1. CdSb in Pbca: PET-OMat (a learned potential that was trained on PBE), at its own relaxed structure and not DFT's V/N 30 Å³ per atom; vs experimental value: volume 28.46 Å³/atom (diffraction)
2. Ag3O4V in C2/c: AM05 V/N 14 Å³ per atom; vs experimental value: volume 14.55 Å³/atom (153 K, diffraction)
3. C1b MnPtSn: PBEsol V/N 19 Å³ per atom; vs experimental value: volume 20.47 Å³/atom (diffraction)
4. 1T-Se2Zr in P-3m1: HSE06+D3 V/N 24 Å³ per atom
5. BaF4Zn in Cmc21: HSE06+D3 V/N 15 Å³ per atom; vs experimental value: volume 14.93 Å³/atom (290 K, diffraction)
6. RbSb in P212121: BLYP V/N 49 Å³ per atom; vs experimental value: volume 42.17 Å³/atom (diffraction)
7. Cl4Zr in P2/c: MS2 V/N 31 Å³ per atom; vs experimental value: volume 27.82 Å³/atom (diffraction)
8. α-AlBO4Pb: MS2 V/N 11 Å³ per atom; vs experimental value: volume 11.33 Å³/atom (diffraction)
9. YAG (Y3Al5O12) in Ia-3d: HSEsol V/N 11 Å³ per atom; vs experimental value: volume 10.82 Å³/atom (296 K, diffraction)
10. ilmenite-type NiO3Ti: LDA V/N 9 Å³ per atom; vs experimental value: volume 10.11 Å³/atom (diffraction)
11. AsCu4KS4 in P21: B3LYP (remark: it relaxed far from the starting structure) V/N 22 Å³ per atom; vs experimental value: volume 19.65 Å³/atom (293 K, diffraction)
12. K3B6O10Cl in R3m: r2SCAN V/N 13 Å³ per atom; vs experimental value: volume 12.99 Å³/atom (296 K, diffraction)